LaLiH2F2 (R3m) (at 8 gigapascals) was studied in GGA-PBEsol, where its calculated direct band gap equals 2.724 eV.
Within PBE+U, MnGaS2I (P2/m) is found to have a highest spin magnetic moment among all atomic sites of 4.489 Bohr magnetons.
Within MACE-MPA-0 (machine-learned potential), MnFe4Ni11 (Cm) is found to have a G_H of 94.20 GPa, a Hill Young's modulus E_H of 242.7 GPa, a polycrystalline Poisson's ratio ν (Hill average) of 0.288, a longitudinal sound velocity v_l (polycrystalline) of 6.106 km/s, a speed of sound (shear waves, polycrystal) of 3.331 km/s and a θ_D from elastic constants of 493.0 K.
BiNiO3 (R3c) ((0001) in-plane biaxial strain of +1.6%) was studied in MACE-MPA-0 (machine-learned potential) (remark: doubtful: it relaxed to a cell whose proportions differ from the given one's by over 8%), where its atomic volume equals 12.9 Å3/atom.
Ga2AlAs2Bi (I-4m2) was studied in GGA-PBE, where its calculated energy gap equals 0.00 eV.
Within GGA-PBEsol, Cd2Zn2S3Se (R3m) (+3% [0001] uniaxial strain) (remark: doubtful: the gap is so narrow that the bands may be inverted) is found to have a harmonic average of the effective mass of holes over crystal directions of 0.232 m₀.
ScBN2 (Amm2) was studied in rev-vdW-DF2, where its atomic volume equals 9.8 Å3/atom.
Within SevenNet-l3i5 (machine-learned potential), Ba4SbNbS8 (C2/m) is found to have a heat of formation of -1.46 eV/atom.
Within SevenNet-0 (machine-learned potential), Ti2Co12P7 (P-6) is found to have an atomic volume of 11.3 Å3/atom.
Within GGA-PBEsol, ScInGa2O6 (R3) (with the lattice vectors of ScAl2InO6) (remark: doubtful) is found to have a harmonic average of the effective mass of holes over crystal directions of 2.739 m₀.
hcp Pd (P63/mmc) was studied in SevenNet-l3i5 (machine-learned potential), where its G_H equals 49.11 GPa, its Hill Young's modulus E_H equals 133.9 GPa, its C11 equals 242.9 GPa, its C12 equals 145.6 GPa, its C13 equals 110.0 GPa and its C33 equals 256.6 GPa. When Pd (fcc, Fm-3m) is measured, the shear modulus is 44 GPa and the Young's modulus is 113 GPa.
Sr2MnO4 (I4/mmm) (-1% uniaxial strain along [110]) was studied in GGA-PBEsol (remark: doubtful), where its harmonic average of the effective mass of holes over crystal directions equals 3.073 m₀.
TaV2CN2 (Amm2) (biaxially strained by -2.4% in the (001) plane, cell otherwise fixed) was studied in r²SCAN, where its avg. NN distance r_NN equals 2.080 Å, its shortest Ta–X distance (X in the first shell) equals 2.136 Å and its longest Ta–neighbour distance in the first coordination sphere equals 2.171 Å.
Al4N3As (Amm2) was studied in PBE+SOC, where its calculated energy gap equals 0.00 eV.
CoSi (P63/mmc) was studied in GGA-PBEsol (remark: doubtful), where its average band velocity magnitude at E_F equals 3.420 10⁵ m/s.
Li6CoPb2 (P-62m) was studied in PET-OMat-S (machine-learned potential), where its atomic volume equals 18.7 Å3/atom.
RuFeAl2 (P4/mmm) was studied in SevenNet-0 (machine-learned potential), where its atomic volume equals 12.9 Å3/atom.
Within r²SCAN, Au9HgSn2 (C2) ((001) in-plane biaxial strain of +1%) (remark: doubtful) is found to have a strain energy of 0.876 meV atom⁻¹.
Within GGA-PBEsol, Na4IrO4 (I4/m) is found to have a highest spin magnetic moment among all atomic sites of 1.169 Bohr magnetons.
Hf5CuSn3 (P63/mcm) ((0001) in-plane biaxial strain of -1%) was studied in GGA-PBEsol, where its density of states N(E) averaged over approximately E_F ± 0.4 eV equals 0.700 states/eV per atom, its strain energy equals 3.694 meV atom⁻¹ and its mean biaxial stress (tension positive) equals -3.102 GPa.
Rh2O3(II)-type In2O3 was studied in CHGNet 0.3.0+D3(BJ) (machine-learned potential), where its atomic volume equals 12.6 Å3/atom. As measured, In2O3 (R-3c) has a volume of 12.61 Å³/atom (diffraction).
Within PBE0, NbBr4 (C2/m) (biaxially strained by +4.5% in the (100) plane, cell otherwise fixed) is found to have a calculated direct band gap of 2.488 eV.
Y3Si6N11 (P4bm) (at 12 gigapascals) was studied in r²SCAN, where its calculated direct band gap equals 3.667 eV.
Cd3SSeTe (P3m1) ((0001) in-plane biaxial strain of +1.5%) was studied in Stillinger-Weber (force field), where its atomic volume equals 29.2 Å3/atom.